{"formula": "cobalt nickel silicide Co3Ni2Si5", "sg": "C2/m, monoclinic", "xc": "DFT (r2SCAN)", "volume [Å³ per atom]": 11}
{"formula": "B2Cs4LiNaP4", "sg": "Cm, monoclinic", "xc": "r2SCAN+rVV10", "volume [Å³ per atom]": 30}
{"formula": "zinc mercury selenide Zn3HgSe4", "sg": "Fmm2, orthorhombic", "case": "Aem2 atomic arrangement", "xc": "Stillinger-Weber (force field)", "volume [Å³ per atom]": 24}
{"formula": "2H-ScCuO2", "sg": "P63/mmc", "xc": "hybrid DFT (HSE06)", "volume [Å³ per atom]": 13, "experiment": "volume 12.77 Å³/atom (100 K, diffraction)"}
{"formula": "tantalum niobium vanadium nitride TaNb2VN4", "sg": "Pmm2, orthorhombic", "case": "at 6 GPa", "xc": "LAK", "volume [Å³ per atom]": 10}
{"formula": "Ti-W-Mo-Co compound TiWMoCo", "sg": "Imm2, orthorhombic", "xc": "EAM (force field)", "volume [Å³ per atom]": 15}
{"formula": "Fe-Pd-Co-Pt compound FePd2Co2Pt4", "sg": "Cm, monoclinic", "xc": "EAM (force field)", "volume [Å³ per atom]": 14}
{"formula": "strontium calcium oxide Sr4CaO5", "sg": "I4/m, tetragonal", "xc": "DFT (PBEsol)", "volume [Å³ per atom]": 16}
{"formula": "ZrTi2MoN4", "sg": "R3m", "case": "-1% biaxial strain in the (0001) plane", "xc": "DFT (r2SCAN)", "volume [Å³ per atom]": 10}
{"formula": "La-Fe-Ga compound LaFe2Ga", "sg": "P63/mmc, hexagonal", "case": "FM", "xc": "DFT (PBEsol)", "volume [Å³ per atom]": 18}
{"formula": "SnAl2O4", "sg": "Cmcm", "xc": "DFT-LDA", "volume [Å³ per atom]": 10}
{"formula": "10H-SZn", "xc": "DFT (PBEsol)", "volume [Å³ per atom]": 19, "experiment": "volume 19.76 Å³/atom (10-layer polytype, diffraction)"}
{"formula": "hafnium platinum selenide Hf3PtSe8", "sg": "P1, triclinic", "case": "-3% (001) biaxial strain", "xc": "SevenNet-l3i5+D3(BJ) (machine-learned potential)", "volume [Å³ per atom]": 22}
{"formula": "MnPd5", "sg": "Amm2", "xc": "PET-OMat-S (machine-learned potential)", "volume [Å³ per atom]": 15}
{"formula": "HfOSe", "sg": "P4/nmm", "case": "-1.5% biaxial strain in the (110) plane", "xc": "DFT (r2SCAN)", "volume [Å³ per atom]": 14}
{"formula": "MnReTa4TiW", "sg": "Pmm2, orthorhombic", "xc": "DFT (PBEsol)", "volume [Å³ per atom]": 16}